Computed values

When tetragonal Hg2PoTe (space group No. 123) (under uniaxial strain of +2% in the [110] direction) is calculated with DFT-LDA, the average volume per atom is 28.2 Å^3/atom.
We ran HSE06+D3 on dry ice (CO2) (at p = 3 GPa) and found that its average volume per atom is 12.4 Å^3/atom. In experiments on CO2 (Pa-3) at ambient pressure, the volume is 14.82 Å³/atom (150 K, diffraction).
When trigonal Sn2GeSe6 (space group No. 164) is calculated with vdW-DF3-opt1, the average volume per atom is 24.4 Å^3/atom.
When Y6Ag4AlGa (space group C2/m) (+2.4% biaxial strain in the (010) plane) is calculated with PET-MAD-S 1.6 (machine-learned potential), the average volume per atom is 24.4 Å^3/atom.
We ran PET-MAD-S 1.6 (machine-learned potential) on rhombohedral Mg3Pb4S7 (space group No. 166) and found that its average volume per atom is 22.7 Å^3/atom.
We ran r2SCAN+rVV10 on orthorhombic NbMoTe4 (space group No. 38) and found that its average volume per atom is 26.5 Å^3/atom.
When Ag9Cu (space group P4/m) is calculated with r²SCAN, the average volume per atom is 16.8 Å^3/atom.
We ran optB88-vdW on rhombohedral ZnI2 (space group No. 166) and found that its average volume per atom is 33.5 Å^3/atom.
When tetragonal V4Mn4Co (space group No. 139) is calculated with r²SCAN (remark: doubtful), the average volume per atom is 13.0 Å^3/atom.
We ran r²SCAN on C4H7I2NTe2 (space group Cc) (+2.4% uniaxial strain along [001]) and found that its average volume per atom is 17.9 Å^3/atom.
We ran EAM (force field) on trigonal Au3Cu2 (space group No. 164) (under uniaxial strain of +1.2% in the [11-20] direction) and found that its average volume per atom is 16.0 Å^3/atom.
When orthorhombic Cu2HgSnS4 (space group No. 39) is calculated with SevenNet-l3i5 (machine-learned potential), the average volume per atom is 22.2 Å^3/atom.
We ran r²SCAN on cubic Ti3GaC (space group No. 221) and found that its average volume per atom is 14.3 Å^3/atom.
We ran CHGNet 0.3.0 (machine-learned potential) on tetragonal SrNiCoSn2 (space group No. 129) ((001)-plane biaxial strain: -1%) and found that its average volume per atom is 20.7 Å^3/atom.
We ran PET-OMAD-S (machine-learned potential) on Nb3TaVN5 (space group Cm) (-1% biaxial strain in the (001) plane) and found that its average volume per atom is 10.1 Å^3/atom.
We ran PET-OMat-S+D3(BJ) (machine-learned potential) on triclinic C12H12Cl4N2Ni (space group No. 2) and found that its average volume per atom is 11.2 Å^3/atom.